ordered SnS1.5Se0.5 (space group P3m1) (-0.5% biaxial strain in the (0001) plane) was studied in GW (G0W0@LDA), where its calculated electronic band gap equals 0.86 eV.
HgPSe2 (space group R-3m) (at 1 GPa) was studied in PBE+D3, where its calculated electronic band gap equals 0.00 eV.
Within PW91, a two-dimensional crystal of GeSb2SeTe3 (-1.2% biaxial strain in its plane) is found to have a calculated electronic band gap of 0.44 eV.
Within GGA-PBEsol, HfSi2C3 (space group P3m1) is found to have a calculated electronic band gap of 1.00 eV.
Within HSEsol, a two-dimensional crystal of KI (on the lattice of TlI) is found to have a calculated electronic band gap of 5.11 eV.
h-BN (space group P6_3/mmc) (-2.25% biaxial strain in the (0001) plane, other dimensions held) was studied in r²SCAN, where its calculated electronic band gap equals 4.31 eV. Experiment gives unstrained BN (hexagonal, P63/mmc) a band gap of 6.4 eV (approximate).
Pb3Ge2Se5 (space group R-3m) was studied in rVV10 (remark: doubtful: so small a gap may close between the k-points), where its calculated electronic band gap equals 0.02 eV. As measured, Pb0.6Ge0.4Se (alloy, Fm-3m) has a band gap of 0.4 eV (295 K, optical absorption edge).
ZnScInO4 (space group R3m) was studied in PBEsol+U, where its calculated electronic band gap equals 2.01 eV.
Within HSE06@PBE, LuY2LaO6 (space group Pm) is found to have a calculated electronic band gap of 5.85 eV.
Within GGA-PBEsol, VFeO3 (space group R3c) (+1.5% biaxial strain in the (0001) plane) (remark: doubtful) is found to have a calculated electronic band gap of 0.00 eV.
Within GGA-PBEsol, PtGeSi (space group P-62m) (at 3 GPa) is found to have a calculated electronic band gap of 0.00 eV.
Within r²SCANh, benitoite-type TiBaSi3O9 (-0.5% biaxial strain in the (10-10) plane) is found to have a calculated electronic band gap of 4.68 eV.
A two-dimensional crystal of Bi2NiTe4 was studied in LDA (VWN), where its calculated electronic band gap equals 0.00 eV.
InScO3 (space group R3c) was studied in HSEsol, where its calculated electronic band gap equals 4.34 eV.
wurtzite CdTe (space group P63mc) was studied in WC, where its calculated electronic band gap equals 0.68 eV. As measured, CdTe (P63mc) has a band gap of 1.47 eV (film, UV-Vis absorption).
Within r²SCAN+rVV10, SnGeO2 (space group P4/nmm) is found to have a calculated electronic band gap of 0.86 eV.
ordered Nb0.5Ta0.5O2 (space group P2_1/c) (at 4 GPa) was studied in HSEsol, where its calculated electronic band gap equals 0.00 eV.
Ti2CaBaO6 (space group P4/mmm) (on the lattice of BaSrTi2O6) was studied in GGA-PBEsol, where its calculated electronic band gap equals 1.78 eV.
schuetteite (Hg3SO6) (space group P3_121) (-1.2% biaxial strain in the (0001) plane) was studied in r²SCAN+rVV10, where its calculated electronic band gap equals 1.07 eV.
Within HSE06@PBE, AlCsO2 (space group Fd-3m) is found to have a calculated electronic band gap of 6.22 eV.
InScYN3 (space group P3m1) (-2.4% biaxial strain in the (11-20) plane) was studied in r²SCAN, where its calculated electronic band gap equals 1.54 eV.
Within PBEsol+D3, CSi5 (space group I-4m2) (+2.25% shear strain between [100] and [001]) is found to have a calculated electronic band gap of 0.00 eV.
Within GGA-PBE, Cu2SSe (space group P3m1) (-0.75% uniaxial strain along [0001]) is found to have a calculated electronic band gap of 0.00 eV.
Within GGA-PBE, SbNbO4 (space group Cmmm) is found to have a calculated electronic band gap of 0.27 eV. In experiments on SbNbO4 (Pna21), the band gap is 3.1 eV (powder, diffuse reflectance).
Within GGA-PBE, HgCd2BeSe4 (space group Pm) is found to have a calculated electronic band gap of 0.46 eV.
perovskite ScLaO3 (+1.5% uniaxial strain along [100]) was studied in r²SCAN, where its calculated electronic band gap equals 4.47 eV. In experiments on unstrained ScLaO3 (Pnma), the band gap is 6.0 eV (onset of optical conductivity).
Within HSEsol, zinc-blende InAs (space group F-43m) (+1% uniaxial strain along [111]) is found to have a calculated electronic band gap of 0.30 eV. As measured, unstrained InAs (F-43m) has a band gap of 0.36 eV.
GaB2N2P (space group P3m1) was studied in GW (G0W0@PBE), where its calculated electronic band gap equals 1.86 eV.
Cu2Pt (space group P-3m1) (+1.5% biaxial strain in the (0001) plane, other dimensions held) was studied in GGA-PBE, where its calculated electronic band gap equals 0.00 eV.
Within r²SCAN, wurtzite AlSb (space group P63mc) is found to have a calculated electronic band gap of 1.38 eV. Measurements on AlSb (sphalerite, F-43m) find a band gap of 1.6 eV (298 K).
ordered Ge0.25Si0.75 (space group R3m) (at 3 GPa) was studied in B3PW91, where its calculated electronic band gap equals 1.59 eV.
Within LDA, Al3In2BN6 (space group Cm) is found to have a calculated electronic band gap of 1.60 eV.